How well do first-principles methods describe C6H5IO (P21/c)?

Volume. Calculations give 11.21 Å³/atom with r2SCAN+rVV10. In the lab it is 11.74 Å³/atom (300 K, diffraction).